Cd3S2Te in P-3m1 was studied in DFT (PBE) (remark: without LO-TO splitting), where its top zone-centre optical mode equals 227 cm-1.

Within MACE-MPA-0 (machine-learned potential), BaAl2HfO6 in Imm2 is found to have a cell volume per atom of 11.3 Å³/atom.

ordered CdS0.75Se0.25 in Amm2 was studied in AM05, where its cell volume per atom equals 25.5 Å³/atom.

ordered Mg0.25Hg0.75S in Pm was studied in LAK, where its theoretical Eg equals 0.85 eV.

3R-WS2 in R3m (strained +1.2% in shear between [1-100] and [0001]) was studied in DFT (LDA), where its lowest zone-center optical phonon frequency (negative if imaginary) equals 300.8 cm-1.

Within DFT (LDA), W2SbP2 in P63/mmc (remark: doubtful: it includes the strain energy of another functional's geometry) is found to have an enthalpy of formation of 0.10 eV/atom.

PtNiS2 in Pmmm (biaxial ε∥ = -1.5%, (001) plane) was studied in DFT (PBE) (remark: doubtful), where its mean magnitude of the group velocity on the Fermi surface equals 2.671 10⁵ m/s.

Pb3As2O8 in C2 was studied in PBE+U, where its cell volume per atom equals 16.2 Å³/atom. Measurements on Pb3As2O8 (P21/c) find a volume of 15.04 Å³/atom (diffraction).

ZnS in P6_3mc was studied in Stillinger-Weber (force field), where its cell volume per atom equals 19.7 Å³/atom. Experiment gives ZnS (8-layer polytype, P63mc) a volume of 19.71 Å³/atom (diffraction).

Within DFT (LDA), Sc2InAl2N5 in Immm is found to have a CBM effective mass of 0.61 mₑ.

Within CHGNet 0.3.0 (machine-learned potential), calcite LuBO3 in R-3c (+1% biaxial strain in the (0001) plane) is found to have a cell volume per atom of 11.4 Å³/atom. Experiment gives unstrained LuBO3 (R-3c) a volume of 11.31 Å³/atom (diffraction).

Within DFT (PBEsol), a two-dimensional crystal of Bi2S3 (biaxial strain ε∥ = -2%) is found to have a VBM depth below vacuum of 6.29 eV.